PBEsol predicts that v_P^{0} in LiBaP (P63/mmc) (24-atom host supercell, chemical potentials taken from the elemental phases) has a defect formation enthalpy ΔHf of 3.66 eV.

r2SCAN gives Heusler TiPd2Al (Fm-3m) a unit-cell parameter a of 6.211 Å, a volumetric mass density of 7.976 g cm⁻³, a nearest-neighbor distance averaged over all atoms of 2.689 Å and a min. internuclear distance of 2.689 Å.

r2SCAN gives v_Ni^{0} (site 1 of 5) in Ni8Ge3Si (Imm2) (36-atom host supercell, chemical potentials taken from the elemental phases) a defect formation enthalpy ΔHf of -0.01 eV.

HSE12 predicts that Al2AsSb (P3m1) has a theoretical smallest direct gap of 1.380 eV.

r2SCAN+SOC gives Pb_Ti in HfTi4N4 (I4/m) (1 out of 16) a mean density of states in a window of roughly ±0.4 eV centred on EF of 0.459 states/eV per atom.

SevenNet-l3i5 (machine-learned potential) predicts that MnCoZn2 (I4/mmm) (remark: doubtful: it relaxed to a cell whose proportions differ from the given one's by over 8%) has a GH of 48.11 GPa, a Hill Young's modulus EH of 130.3 GPa, a C11 of 195.6 GPa, a C12 of 124.7 GPa, a C13 of 135.0 GPa and a C33 of 167.1 GPa.

HSE06+D3(BJ) predicts that a sheet of ZrSnTe4 (Cmc21) (1-layer) has a theoretical smallest direct gap of 1.368 eV.

rev-vdW-DF2 gives a (010)-oriented HfMoN2 surface (Pnma) (7.5 Å thin film) (remark: doubtful: it includes the strain energy of another functional's geometry) a specific surface energy of 2.66 J/m².

PBEsol gives As_Sb (site 2 of 3) in La2Pd3AuSb4 (C222) (1 out of 12) a mean density of states in a window of roughly ±0.4 eV centred on EF of 0.375 states/eV per atom.

DSH predicts that Se_In in InP (indium(III) phosphide) (1 out of 16) has a theoretical max. energy gap near EF of 0.869 eV, a theoretical energy gap between occupied and unoccupied states of 0.000 eV, a total magnetic moment per cell of 1 μB and a max. atomic spin moment ms of 0.244 μB. As measured, undoped InP (zinc blende, F-43m) has a band gap of 1.34 eV (300 K).

HSE06 predicts that the (100) surface of Mn2Fe5Co (I4mm) (3.9 Å film) has a net magnetic moment μ of 3.09 μB per atom.

HSE06 predicts that Sr6Se2TeS3 (Cm) has a ΔEf of -2.22 eV per atom.

WC gives a (110) film of AuZn2Ga (≈7 Å thick, Au → Ag substitution at the outermost Au sites) a mean density of states in a window of roughly ±0.2 eV centred on EF of 0.270 states/eV per atom.

HSE12s predicts that As_S (site 2 of 4) in NbW3S4Te4 (Pm) (1 out of 8) has a mean density of states in a window of roughly ±0.4 eV centred on EF of 0.330 states/eV per atom.

HSE06 predicts that Ag_Mo in alpha-molybdic oxide (Pnma) (with 25% silver) has a theoretical energy gap between occupied and unoccupied states of 0.081 eV, a total magnetic moment per cell of 3 μB and a max. atomic spin moment ms of 0.839 μB.

r2SCAN predicts that Ru_W in scheelite-type barium tungsten oxide (1 out of 4) (remark: doubtful) has a substitution energy E_sub of 6.43 eV.

TASK predicts that RaHfS3 (Pm) has a theoretical max. energy gap near EF of 1.549 eV and a theoretical energy gap between occupied and unoccupied states of 1.549 eV.

PBEsol gives TiNbV (P4/nmm) a C33 of 207.9 GPa, a C44 of 21.33 GPa, a Voigt-Reuss-Hill Poisson ratio ν_VRH of 0.400, a polycrystalline longitudinal sound velocity of 5.376 km s⁻¹, a transverse wave speed cT in a polycrystalline solid of 2.199 km s⁻¹ and a Debye temperature from elastic constants of 296.1 K. Experiment gives TiNbV (alloy, Im-3m) a Poisson's ratio of 0.36 (Hill average of constants from in-situ neutron diffraction).

HISS gives a sheet of FeTa2S6 (C2/m) (1-layer) a net magnetic moment μ of 0.22 μB per atom.

HISS gives a (110)-oriented HfTi4C5 surface (C2/m) (8.8 Å thin film) (remark: doubtful: it includes the strain energy of another functional's geometry) a specific surface energy of 3.92 J/m².

r2SCAN gives a (10-10)-oriented Hf3Zr3GaBi2 surface (P-62m) (6.6 Å thin film) a mean density of states in a window of roughly ±0.2 eV centred on EF of 1.050 states/eV per atom.

MACE-MPA-0 (machine-learned potential) predicts that a (100)-oriented Co3Ag2Cu2 surface (I4mm) (5.3 Å thin film) has a specific surface energy of 1.32 J/m².

r2SCAN predicts that As_N in antiperovskite Sr3NBi (1 out of 7) has a theoretical max. energy gap near EF of 0.621 eV and a theoretical energy gap between occupied and unoccupied states of 0.621 eV. As measured, Sr3NBi (Pm-3m) has an optical gap of 0.89 eV (at an unstated temperature, by diffuse reflectance, on a powder).

r2SCAN gives RuRhCr2P4 (Pm) (remark: not the ground state; doubtful: it relaxed to a cell whose proportions differ from the given one's by over 8%) an incompressibility of 146 GPa.

HSE06 predicts that Mn substituting for Sn in rutile SnO2 (P42/mnm) (1 in 8) has a theoretical max. energy gap near EF of 2.464 eV, a theoretical energy gap between occupied and unoccupied states of 2.464 eV, a total magnetic moment per cell of 3 μB and a max. atomic spin moment ms of 3.021 μB. In the lab, undoped SnO2 (P42/mnm) shows a band gap of 3.5 eV (approximate).

r2SCAN+D3(BJ) gives I_i^{0} in TiBr2I (Amm2) (32-atom host supercell, chemical potentials taken from the elemental phases) a defect formation enthalpy ΔHf of 1.31 eV.

PBEsol gives Zr2CoGe (P21/m) a theoretical E_gap of 0.00 eV.

HSE06 predicts that inverse perovskite Sr3GeO (Pnma) (remark: doubtful: it includes the strain energy of another functional's geometry) has a ΔEf of -1.46 eV per atom.

SevenNet-0 (machine-learned potential) gives Hf2CrB6 (P6/mmm) a GH of 94.48 GPa, a Hill Young's modulus EH of 243.0 GPa, a C11 of 343.7 GPa, a C12 of 134.9 GPa, a C13 of 110.3 GPa and a C33 of 308.4 GPa.

r2SCAN+SOC gives a sheet of HfTaTi2Se8 (Cm) (1-layer) a work function Φ of 5.18 eV.

HSE06 gives v_La^{0} in LaSc2Zn (P4/mmm) (32-atom supercell) a mean density of states in a window of roughly ±0.4 eV centred on EF of 0.892 states/eV per atom.

WC predicts that lacunar spinel V4GaS8 (F-43m) has a mean density of states in a window of roughly ±0.4 eV centred on EF of 0.643 states/eV per atom.